Compound; Symmetry; System; Functional; Volume [Å³ per atom]; lab value
tetragonal Ga3PAs2; I-4m2; -; PBEsol; 21.8; -
tetragonal Ga12PbSn; P4/mmm; at a pressure of 6 GPa; PBE; 27.7; -
tetragonal In2PSb; P-4m2; -; MACE-MPA-0 (machine-learned potential); 31.2; -
LaYCo4P4; C2/m; no spin; PBE; 14.5; -
bcc copper; -; -; PBE; 12.1; Cu (Fm-3m): volume 11.79 Å³/atom (293 K, diffraction)
TiZrS4; P3m1; -0.75% uniaxial strain along [11-20]; PET-MAD-S 1.6+D3(BJ) (machine-learned potential); 21.1; -
rhombohedral lutetium oxyfluoride; R-3m; -; PBEsol; 12.3; -
tetragonal GeSiO4; I41md; -; SevenNet-l3i5 (machine-learned potential); 8.8; -